Computed values

| compound | space group | case | theory | result | expt. |
|---|---|---|---|---|---|
| TiSn3S4Se4 | Cm, no. 8 | P_{S} (site 2 of 3), 12.5% P doping | r2SCAN | cell parameter a 13.07 Å; lattice parameter b 7.566 Å; lattice constant c 7.684 Å; average distance from the dopant site to its 3 nearest neighbors 2.352 Å; ΔV/V (per-atom volumes) 4.902 % | - |
| 2H delafossite CuGaO2 | - | N_{O}, 1/16 substitution | PBEsol | cell parameter a 2.979 Å; lattice constant c 11.39 Å; average distance from the dopant site to its 4 nearest neighbors 1.910 Å; ΔV/V (per-atom volumes) 0.401 % | - |
| Ca3In2As4 | Pnnm | - | PBEsol | cell parameter a 6.516 Å; lattice parameter b 16.03 Å; lattice constant c 4.323 Å; density 4.778 g/cm3; avg. NN distance r_NN 2.752 Å; shortest interatomic distance 2.642 Å | a = 6.595 Å (crystal structure determination, on the paper's own axes); Ca3In2As4 (orthorhombic): density = 4.69 g/cm³ (calculated from X-ray cell) |
| Hf3ZrO8 | I-42m | Cu substituting for Hf (site 1 of 2), 1 in 6 | r2SCAN | cell parameter a 5.039 Å; lattice constant c 10.38 Å; average distance from the dopant site to its 4 nearest neighbors 1.942 Å; ΔV/V (per-atom volumes) -0.471 % | - |